monoclinic As3Se4 (C2/m) / r2SCAN+rVV10, with independent particles / film's extinction coefficient k at 193 nm: 1.38 / film's refractive index n at 193 nm: 0.89
Hg3Ta4O12 (R3m) / HSE / calculated least direct gap: 2.76 eV
(010) orthorhombic magnesium silicon nitride surface / r²SCAN / surface energy: 2.16 J/m2
orthorhombic Fe2CoNi intermetallic (Pmmm) / r²SCAN / largest atomic moment: 3.10 μB / magnetisation: 2.21 T / size of the spin polarisation at Fermi level: 69 % / lead of parallel spins over the best other order: 47 meV per magnetic atom
trigonal Ni2Ga2Ge2O9 (P-3c1), temperature: 300 / Boltzmann equation in r2SCAN+U (remark: without scattering by spins) / mean lattice thermal conductivity at 300 K by the Boltzmann equation in r2SCAN+U: 12.44 W/(m K) / lattice thermal conductivity in r2SCAN+U at 300 K in the worst direction: 10.9 W/(m K) / ratio of the best direction's lattice thermal conductivity to the worst's at 300 K by the Boltzmann equation in r2SCAN+U: 1.41
hexagonal molybdenum nitride Mo3N2 (P63/mmc) / Meep, on r2SCAN / wire-grid extinction ratio at 365 nm: 52.8 dB / wire-grid transmittance at 365 nm: 59 %
CuNb2O6 (I222), temperature: 300 / Boltzmann equation in the hybrid HSE06 (remark: without scattering by spins) / mean lattice thermal conductivity in HSE06 at 300 K: 7.05 W/(m K) / lattice thermal conductivity in its worst direction at 300 K by the Boltzmann equation in HSE06: 5.22 W/(m K) / ratio of the best direction's lattice thermal conductivity to the worst's at 300 K by the Boltzmann equation in HSE06: 1.83
orthorhombic yttrium tungstate (Pbcn) / r2SCAN+rVV10 / net moment: 0.00 μB/atom
monoclinic nickel vanadium selenide NiV2Se6 (C2/m) / r²SCAN / volume: 20.8 Å³/atom
orthorhombic gallium antimonate (Cmmm) / r2SCAN, quasi-harmonic to first order / mean linear thermal expansion at 300 K by r2SCAN: 5.3 10⁻⁶/K / mean linear thermal expansion from 300 to 1000 K by r2SCAN: 6.8 10⁻⁶/K / mean Grüneisen parameter at 300 K by r2SCAN: 1.10 / thermal pressure coefficient at 300 K by r2SCAN: 3.05 MPa/K
rhombohedral ordered In0.5Ga0.5Te (R3m) / HSE06+D3 / volume: 31.2 Å³/atom
AlGeBO5 (Pnnm) / r²SCAN / volume: 9.7 Å³/atom
Cs2CdSn (Cmcm) / r2SCAN+rVV10 / shear modulus: 5 GPa / Young's modulus: 14 GPa
cubic strontium fluoride (Fm-3m) / r2SCAN+rVV10 / volume: 16.0 Å³/atom; vs measured: volume 15.54 Å³/atom (diffraction)
tetragonal tantalum tungsten silicide TaWSi4 (P4/mmm) / r²SCAN / shear modulus: 186 GPa / Young's modulus: 432 GPa
ZnB4Se3 (P-43m) / r²SCAN / bulk modulus: 85 GPa
orthorhombic Sr2SiS4 (Fddd) / r2SCAN+rVV10 / bulk modulus: 47 GPa
cubic nickel aluminum germanide NiAlGe (F-43m) / r²SCAN / net moment: 0.00 μB/atom
monoclinic Li5Al10Nb3V2N20 (P21) / r²SCAN / volume: 11.1 Å³/atom
tetragonal yttrium platinum selenide YPtSe (P4/nmm) / r2SCAN, intrinsic part, bands filled at 300 K / spin Hall conductivity in r2SCAN: 55 ħ/e S/cm
Ru2FeSi (Fm-3m), (110) surface / r²SCAN / work function: 4.66 eV
monoclinic TlPbAl3SiO8 (Pc) / r²SCAN / energy above competing phases: 9 meV/atom
hexagonal zirconium aluminum carbide Zr3Al3C5 (P63/mmc), wavelength: 690, thickness: 10 / r2SCAN+rVV10, for the best-conducting or the mean polarisation / energy of the lowest plasmon for the best-conducting or the mean polarisation: 1.08 eV / photon energy at which transitions between bands give an ε2 of 1 for the best-conducting or the mean polarisation: 1.21 eV
orthorhombic ScZr2N3F2 (Cmcm) / HSE / calculated band gap: 2.67 eV
tetragonal dimolybdenum boride (I4/m) / r²SCAN / calculated band gap: 0.00 eV; vs measured: Mo2B (I4/mcm): band gap 0 eV (a metal, no gap)
tetragonal Ca5IBr4F5 (P4/n) / r2SCAN+rVV10 / energy of formation: -3.29 eV/atom
trigonal scandium gallium sulfide ScGa3S6 (P-31c) / a learned potential, quasi-harmonic to first order, on a structure that the potential relaxed and DFT didn't / thermal expansion along c at 300 K by a learned potential: 3.2 10⁻⁶/K
rhombohedral Ca2Cu9Zn8 intermetallic (R-3m), spin-orbit: if heavy / r²SCAN / phonon-limited resistivity at 300 K along the best direction in r2SCAN, with any correction for spin-orbit coupling: 15.56 μΩ cm / ratio of the highest to the lowest resistivity by direction in r2SCAN, with any correction for spin-orbit coupling: 1.10 / phonon-limited resistivity at 77 K by Ziman's formula in r2SCAN, with any correction for spin-orbit coupling: 2.88 μΩ cm / rise of the phonon-limited resistivity with temperature at 300 K in r2SCAN, with any correction for spin-orbit coupling: 0.355 % per K / Drude lifetime of the electrons at 300 K in r2SCAN, with any correction for spin-orbit coupling: 11.3 fs / plasma energy in r2SCAN, with any correction for spin-orbit coupling: 5.12 eV
tetragonal Fe3O2F4 (P42/mnm) / r2SCAN+U / energy of formation: -2.23 eV/atom
Zr3TeSe2 (P-6m2) / r²SCAN / net moment: 0.00 μB/atom
(331) cubic magnesium copper silver antimonide Mg8CuAg7Sb8 surface (F-43m) / r2SCAN+rVV10 / surface energy: 0.92 J/m2
monoclinic copper titanium tantalum oxide Cu3TiTa3O11 (Cc) / r²SCAN / density: 7.69 g/cm³ / energy above competing phases: 58 meV/atom / cohesive energy: 6.40 eV/atom